DFT results

With vdW-DF-C09, we obtain for WTaO4 [P-6m2] a mean atomic volume of 11.7 A^3/atom.

Calculations on MoReSn2S8 [P3m1] (-1.2% uniaxial strain along [11-20]) with PBE+D3(BJ) yield a mean atomic volume of 19.5 A^3/atom.

With MEAM (force field), we obtain for MnCoNi2 [Pmmm] (+1.5% biaxial strain in the (010) plane) a mean atomic volume of 11.5 A^3/atom.

Calculations on fluorite-type cobalt disilicide (+1.6% biaxial strain in the (110) plane) with GFN1-xTB (tight binding) yield a mean atomic volume of 13.8 A^3/atom. Measurements on unstrained CoSi2 (Fm-3m) find a volume of 12.87 Å³/atom (diffraction).